Computed values

indium aluminum antimonide InAl2Sb3 in No. 119, (100)-oriented surface, film 11.1 angstroms in thickness | r²SCAN+D4 | electron affinity 4.13 eV
wurtzite Si0.5Ge0.5, (11-20)-oriented surface, 5.8 Å thick hydrogen-passivated film | PBEsol | electron affinity 2.98 eV
α-GeTe, (11-20)-oriented surface, film 4.2 angstroms in thickness | HSE06 | electron affinity 3.90 eV; vs experimental value: GeTe (R3m): electron affinity = 4.2 eV (2e+20 carriers per cm³, from Al-Al2O3-GeTe junction, tunnelling)
ordered Ga0.4Al0.6As0.2Sb0.8 in No. 44, (100)-oriented surface, film 6.5 angstroms in thickness | PBE | electron affinity 4.73 eV
ZrSSe in P3m1, sheet, 3 layers | rSCAN (remark: doubtful) | electron affinity 5.25 eV
barium silver arsenide BaAgAs in No. 194, (11-20)-oriented surface, film 11.4 angstroms in thickness | SCAN | electron affinity 3.33 eV
ordered GaTe0.5Se0.5 in No. 156, 2D sheet, 1 monolayer | PBE+D3+SOC (remark: doubtful) | electron affinity 4.15 eV
B3AlN4 in No. 156, (11-20)-oriented surface, film 5.4 angstroms in thickness | HSE06@PBE | electron affinity 2.63 eV
ordered InTe0.25Se0.5S0.25, 2D sheet | PBE0@PBE (remark: doubtful) | electron affinity 3.87 eV
Sr2HfSnO6 in I4/m, (100) surface, 11.5 Å film | HSE06 | electron affinity 2.86 eV
GeCrTe3, 2D sheet | PBE | electron affinity 4.60 eV
ordered AlTe0.5Se0.5 in No. 160, 2D sheet, 1 monolayer | PBE+SOC (remark: doubtful) | electron affinity 3.60 eV
Al2PSb in R3m, (11-20) surface, 4.1 Å film | PBE | electron affinity 3.49 eV
CSi2 in No. 44, (100)-oriented surface, film 6.4 angstroms in thickness | PBE | electron affinity 4.85 eV
corundum-type In2O3 in R-3c, (0001) surface, 7.3 Å film | PBEsol | electron affinity 5.14 eV; vs experimental value: In2O3 (Ia-3): electron affinity = 4.5 eV
ordered AlP0.4As0.6 in No. 119, (100)-oriented surface, film 7.9 angstroms in thickness | HSE06 | electron affinity 4.03 eV
BAlN2 in No. 156, (11-20)-oriented surface, film 8.6 angstroms in thickness | PBE+D3(BJ) | electron affinity 2.43 eV
TiO2 in Pnma, (001) surface, 4.5 Å film | rSCAN | electron affinity 4.22 eV; vs experimental value: TiO2 (phase not stated): electron affinity = 3.9 eV
CdCl2, Sb substituting for Cd in a sheet, 8.33% Sb | r2SCAN | electron affinity 3.84 eV
zircon-type CaCrO4, (110)-oriented surface, film 7.8 angstroms in thickness | r²SCAN+rVV10 (remark: doubtful) | electron affinity 5.13 eV
ordered In0.5Ga0.5As in No. 156, (11-20)-oriented surface, film 4.1 angstroms in thickness | HSE06 | electron affinity 3.42 eV
WSSe in No. 164, 2D sheet, N = 2 layers | rev-vdW-DF2 | electron affinity 3.66 eV
Al2SeS in P63mc, sheet, 2 layers | r²SCAN+D4 | electron affinity 4.08 eV
LiSi2N3 in No. 36, (110)-oriented surface, film 4.6 angstroms in thickness | r2SCAN | electron affinity 1.61 eV
HgZnSeTe in R3m, (11-20) surface, 4.3 Å film | LDA | electron affinity 4.14 eV
GeSiN2O in P21, (100) surface, 9.6 Å film | PBEsol | electron affinity 3.90 eV
CuGaPCl in No. 160, (11-20)-oriented surface, film 5.8 angstroms in thickness | RPBE | electron affinity 4.18 eV
Cu2O in Pn-3m, (111) surface, 5.0 Å film | PBE | electron affinity 4.44 eV; vs experimental value: Cu2O (cuprite, Pn-3m): electron affinity = 3.2 eV
TlGaPAs in No. 160, (11-20)-oriented surface, film 4.1 angstroms in thickness | LDA | electron affinity 4.11 eV
Nb2W3S5Se5 in No. 8, 2D sheet, 1 monolayer | optB88-vdW (remark: doubtful) | electron affinity 5.57 eV
zirconium oxide ZrO2 in No. 137, (100)-oriented surface, film 5.4 angstroms in thickness | PW91 | electron affinity 2.06 eV; vs experimental value: ZrO2 (phase not stated): electron affinity = 2.07 eV
LiOH, neutral V_O in a sheet, periodic cell with 24 atoms | revPBE (remark: doubtful) | electron affinity 1.60 eV